DFT results

| Compound | Symmetry | System | Method | Remark | Result | observed |
|---|---|---|---|---|---|---|
| diamond-cubic germanium | - | - | GGA-PBEsol | - | Vickers hardness (empirical estimate) 7.127 GPa; longitudinal speed of sound in a polycrystal 5.003 km/s; transverse speed of sound in a polycrystal 2.999 km/s; elastic Debye temperature 347.5 K | Knoop hardness = 7.65 GPa (diamond, 300 K), longitudinal speed of sound = 5.5 km/s (single crystal), transverse speed of sound = 3.1 km/s (293 K), Debye temperature = 360 K (diamond type) |
| scandium tantalate | #88 | - | MACE-MPA-0 (machine-learned potential) | - | volume 11.2 Å³/atom | - |
| cesium calcium hydride | #221 | +2% biaxial strain parallel to (111) | r²SCAN+D4 | - | volume 19.9 Å³/atom | - |
| AlGaIn2O6 | #187 | -4.5% biaxial strain parallel to (0001) | GGA-PBE | - | computed band gap 1.95 eV | - |
| PbSi2C3 | #44 | uniaxial strain ε = +2.4% along [010] | GGA-PBE | - | lowest optical phonon at the zone centre (negative if imaginary) 155.4 cm⁻¹ | - |
| Cd2HgZnSe4 | Cm | - | PET-OMat-S (machine-learned potential) | - | volume 28.4 Å³/atom | - |
| NbRu2N3 | #164 | - | GGA-PBE | - | volume 10.1 Å³/atom | - |
| V6Sr2BaO15 | #5 | - | PBE+U | - | formation energy -2.75 eV/atom | - |
| Lu2Mn6Rh3C6 | P6/mmm | - | GGA-PBE | - | magnetic moment 0.00 μB/atom | - |
| PbSi | #186 | - | PET-OMAD-S (machine-learned potential) | - | volume 29.5 Å³/atom | - |
| Cd5PbSe6 | #156 | +1.2% biaxial strain parallel to (0001) | GGA-PBE | - | strain normal to the (0001) plane -1.053 % | - |
| AlGa4InSb6 | #156 | - | MACE-MPA-0 (machine-learned potential) | - | volume 30.8 Å³/atom | - |
| VCdGeO5 | #15 | - | PBE+U | - | volume 12.2 Å³/atom | - |
| HfSiC2 | #186 | - | GGA-PBE | doubtful | mean electronic relative permittivity 11.71; long-wavelength refractive index (mean over directions) 3.421 | - |
| W4S5Se3 | #6 | 54% unlike-species pairs, Pm ordering | PET-OMAD-S+D3(BJ) (machine-learned potential) | - | volume 17.5 Å³/atom | - |
| WNb3O8 | #10 | - | WC | - | density of states within about 0.4 eV of the Fermi level 0.443 states/eV per atom | - |
| Cd8SSe7 | Pm | +2.25% shear strain between [100] and [001] | GGA-PBEsol | - | electron effective mass 0.06 m_e | - |
| TiZrHf2O8 | #21 | - | GGA-PBEsol | - | formation energy -3.48 eV/atom | - |
| CdGeTi2O6 | R3 | - | GGA-PBEsol | - | hole mass (harmonic mean over directions) 3.181 m_e | - |
| Ni2CoSi6 | #139 | uniaxial strain ε = -1% along [100] | GGA-PBEsol | - | density of states within about 0.2 eV of the Fermi level 0.165 states/eV per atom | - |
| CdI2-type iron(II) bromide | #164 | - | LDA | - | density of states within about 0.2 eV of the Fermi level 1.009 states/eV per atom; mean Fermi velocity 1.111 10⁵ m/s; spin polarisation near the Fermi level -100 %; largest spin moment on one atom 3.340 μB | ordered moment = 4.4 μB (CdI2 type, for Fe, extrapolated to 0 K) |
| AlH3 | R-3c | -2.25% biaxial strain in the (10-10) plane, other dimensions held | GW (G0W0@PBE) | - | computed smallest direct gap 5.096 eV | unstrained AlH3 (R-3c): optical gap = 3.72 eV (powder, UV-vis diffuse reflectance absorption edge) |
| corundum-type In2O3 | R-3c | -1% biaxial strain in the (11-20) plane | PBE+D3(BJ) | - | energy relative to the unstrained cell 1.870 meV/atom; mean in-plane stress, positive in tension -2.299 GPa | - |
| HfGeO4 | P4/mmm | on the lattice of HfSnO4 | HSE | - | computed band gap 0.00 eV | - |
| BeInP | #129 | - | r²SCAN | - | computed band gap 0.00 eV | - |
| chromium(III) oxychloride | - | ultrathin sheet | optB86b-vdW | - | ionization potential 5.73 eV | - |
| Al7N2P3As2 | Imm2 | - | GFN1-xTB (tight binding) | - | elastic Debye temperature 414.8 K | - |
| HgCu4Zr4Ge | #65 | -1% biaxial strain parallel to (010) | SevenNet-0 (machine-learned potential) | - | volume 17.2 Å³/atom | - |
| HfFe5Nd3O14 | #150 | - | PBE+U | - | lattice constant a 8.245 Å; lattice constant c 5.281 Å | - |
| Ti2CaBaO6 | #123 | [110], [001] shear strain component = +5.4% | HSE | - | computed smallest direct gap 3.518 eV | - |
| PbCa3F8 | #65 | - | GGA-PBEsol | - | electron effective mass 1.20 m_e | - |
| RbB2C6 | #38 | - | GGA-PBE | - | volume 14.9 Å³/atom | - |